[GFN1-xTB (tight binding)] ordered W0.5Mo0.5S2 (space group P-6m2), -2% strain applied along the [11-20] axis (remark: doubtful: it relaxed to a cell whose proportions differ from the given one's by over 8%): mean electron mass = 0.91 electron masses
[PBE+rVV10L] PtCu5 (space group C2/m): density of states at the Fermi level = 0.357 states/eV per atom
[DFT (PBE)] zirconium germanate (space group Cmmm): energy of formation = -2.44 eV per atom
[PW91] calcite-type VBO3 (space group R-3c): net moment = 0.40 μB per atom [measured: saturation moment per atom = 0.362 μB (single crystal, static magnetisation)]